Calculated properties

We ran EAM (force field) on AlCu (P-6m2) and found that its volume per atom is 12.8 Å^3/atom. Measurements on AlCu (C2/m) find a volume of 14.03 Å³/atom (diffraction).